First-principles data

* cubic nickelous oxide (Pm-3m): LDA (remark: not the ground state) density of states N(E) averaged over approximately EF ± 0.2 eV 1.110 states/eV per atom, Fermi-surface average of vF 2.068 10⁵ m/s, DOS spin polarization near EF -59.22 %, maximum spin magnetic moment on a single atom 1.359 μ_B; vs experimental value: NiO (rocksalt (cubic), antiferromagnetic, Fm-3m): ordered moment = 1.77 μB (for Ni)
* cubic HfPdCdAl (F-43m): MS-PBEl formation enthalpy -0.41 eV per atom